compound, symmetry, case, theory, volume per atom [Å^3/atom], experiment
Sn₄CuPd₂Ni, C2/m, -, HSE06 hybrid DFT, 18.9, -
CuAgAl2Te4, C2, -, DFT-LDA, 28.0, -
Cd₂Pb₄Se₃Te₃, Cm, pressurized to 3 GPa, HSE06 hybrid DFT, 28.1, -
SnIrSe₄, P2/m, -, BEEF-vdW, 23.8, -
V₄Ti₃Nb₂, P3̄m1, -, r2SCAN meta-GGA, 15.6, -
AlMgB₄, P6/mmm, -, DFT (PBEsol), 8.9, -
Cs2AlGaC4O12, P-1, -, PET-OMat-S (machine-learned potential), 13.9, -
Co₃Ir₃Mo₂, Pm, -, r2SCAN meta-GGA, 13.2, -
Al₅ScB₂N₈, P3m1, -, PET-OMat-S (machine-learned potential), 10.0, -
PtMn₂Cr, Fm3̄m, -, PET-OMat-S (machine-learned potential), 14.1, -
wurtzite-stannite SnHgAg₂Se₄, -, uniaxial strain ε = +1% along [001], MACE-MPA-0 (machine-learned potential), 29.4, unstrained SnHgAg2Se4 (Pmn21): volume 27.13 Å³/atom (diffraction)
Y5Te7, C2/m, -, MACE-MPA-0 (machine-learned potential), 32.5, -